Calculated properties

Within GGA-PBE, ZrV₃O₈ in C2/m (-1% uniaxial strain parallel to [010]) is found to have a DOS within ~0.4 eV of E_F of 0.523 states/eV per atom, a spin polarization near the Fermi level of 96.52 %, a largest on-site spin moment of 1.065 μB, a strain energy per atom of 0.620 meV per atom and an axial stress under uniaxial loading (tensile positive) of -2.377 GPa.
WSSe in Cm was studied in rev-vdW-DF2, where its calculated direct gap E_g,dir equals 1.380 eV. Experimentally, WSSe (alloy, P63/mmc) has an optical gap of 1.77 eV (1 layer, micro-photoluminescence peak).
Within PET-OMat-S (machine-learned potential), Fe₂CoPd in P4/mmm (biaxial ε_∥ = -3%, (001) plane) is found to have a wavenumber of the lowest-lying optical phonon at the Brillouin zone centre (negative if imaginary) of 107.8 cm⁻¹.
Cu3Co in Fm-3m was studied in GGA-PBE (remark: not the ground state; without LO-TO splitting), where its maximum zone-center phonon frequency (no LO-TO splitting) equals 238 cm⁻¹.
WMoN₂ in C2/m (uniaxial strain ∥ [010]: +1%, transverse dimensions constant) was studied in revPBE (remark: doubtful: the average over energy may be far from the value at the Fermi level itself, and can even change the other way), where its DOS within ~0.4 eV of E_F equals 0.464 states/eV per atom.
Mg₂Cd₂CaZnO₆ in Cm was studied in r²SCAN (remark: doubtful), where its hole conductivity effective mass (directional harmonic mean) equals 2.539 m0.
HgSbSe2 in R-3m was studied in GGA-PBEsol, where its mass per unit volume equals 8.053 g/cm3, its mean nearest-neighbour (NN) spacing equals 2.902 angstrom, its unit-cell parameter a equals 4.138 angstrom, its unit-cell edge length c equals 20.03 angstrom and its mean bond length between the Hg site and its 6 nearest neighbours equals 2.941 angstrom.
SrRu₂TiO₆ in P4/mmm was studied in CHGNet 0.3.0 (machine-learned potential), where its average volume per atom equals 12 Å^3/atom.
zircon-type lutetium orthovanadate in I4₁/amd was studied in GGA-PBE (remark: doubtful: it includes the strain energy of another functional's geometry), where its formation energy equals -2.9 eV per atom.
CdZnS2 in P-4m2 was studied in PBE0, where its calculated E_gap equals 3.1 eV.
Within PBE+D3(BJ), ZrCl4 in P2/c (+1.2% biaxial strain in the (010) plane) is found to have a longest Zr bond length in the first coordination shell of 2.676 angstrom and a lattice strain Δd/d_0 of the (010) planes of -0.837 %.
Within r²SCAN, GeSi₅ in P3m1 (keeping the SnSi₅ lattice) is found to have a mean nearest-neighbour (NN) spacing of 2.428 angstrom and a mean bond length between the Ge site and its 4 nearest neighbours of 2.456 angstrom.